Calculated properties

We ran EAM (force field) on rhombohedral PtCu4Al2 in No. 160 and found that its K_0 is 98 GPa.
When monoclinic NiPdSi2 in No. 11 is calculated with SevenNet-l3i5 (machine-learned potential), the K_0 is 156 GPa.
We ran MACE-MPA-0 (machine-learned potential) on AlN in F-43m and found that its K_0 is 206 GPa. In experiments on AlN (P63mc), the bulk modulus is 201 GPa (ceramic, hot pressed, 1% porosity).
We ran PET-MAD-S 1.6+D3(BJ) (machine-learned potential) on In2AlP2As in Cm and found that its K_0 is 68 GPa.
We ran non-SCC DFTB (tight binding) on alpha-quartz SiO2 in No. 152 and found that its K_0 is 25 GPa. When it is measured, the bulk modulus is 37 GPa (α-quartz).
We ran DFT (PBEsol) on VHfCN in P4/mmm and found that its K_0 is 280 GPa.
We ran MACE-MPA-0 (machine-learned potential) on hexagonal ordered Ge1.5Sn1.5N4 in No. 174 and found that its K_0 is 121 GPa.
When monoclinic SnSi2Ge3 in No. 8 (Cm ordering) is calculated with MACE-MPA-0 (machine-learned potential), the K_0 is 63 GPa.
When trigonal ZrSSe in No. 156 is calculated with SevenNet-0+D3(BJ) (machine-learned potential), the K_0 is 41 GPa.
We ran r2SCAN meta-GGA on fluorite-type LaH2 in Fm-3m and found that its K_0 is 64 GPa. In experiments on LaH2 (Fm-3m), the bulk modulus is 66.7 GPa (at room temperature, by high-pressure x-ray diffraction).
When tetragonal TiNbB2 in No. 123 is calculated with DFT (PBE), the K_0 is 205 GPa.
We ran DFT (PBEsol) on tetragonal ThPd2Ge2 in No. 139 and found that its K_0 is 145 GPa.